| crystal | symmetry | case | method | remark | result | measured |
|---|---|---|---|---|---|---|
| Ga2SbS2 | P3, #143 | - | r²SCAN+D4 | - | volume 26 Å³ per atom | - |
| Pb2HfO6 | P42/mnm | (110) surface | DFT (r2SCAN) | - | ionization potential 7.4 eV | - |
| Be2Mg2Te3Se | C2, #5 | - | r²SCAN+rVV10 | - | net moment 0.0 μB per atom | - |
| Na2GeSe3 | P21/c, #14 | - | hybrid DFT (HSE06) | - | theoretical least direct gap 2.67 eV; theoretical band gap with spin-orbit coupling 2.62 eV | band gap = 2.6 eV (absorption edge in optical transmission) |
| ZnCu2GeTeS3 | Cm, #8 | - | r²SCAN+rVV10 | - | net moment 0.0 μB per atom | - |
| Ba23PbB8O24P8 (0001) | P3m1, #156 | - | DFT (r2SCAN) | may be polar | surface energy 0.7 J/m² | - |
| Ni4ScSi (001) | Cmmm, #65 | spin polarization neglected | DFT (r2SCAN) | - | surface energy 2.2 J/m² | - |
| Ga3FeZn8O9N3 | P1, #1 | - | DFT (r2SCAN) | - | theoretical band gap 0.0 eV | - |
| InNi | Cmcm, #63 | - | DFT (r2SCAN) | - | shear modulus 22.9 GPa; Young's modulus 64.2 GPa | - |
| Ir2Re | Pnma, #62 | - | DFT (r2SCAN) | - | theoretical band gap 0.0 eV | - |
| Y6Cu16Al7 | Fm-3m | - | DFT (r2SCAN) | - | shear modulus 61 GPa; Young's modulus 153 GPa | - |
| Mo3CaSe4 | P-1, #2 | neutral missing selenium atom (v_Se) | DFT (r2SCAN) | - | change of the net moment by a vacancy 0.00 μB | - |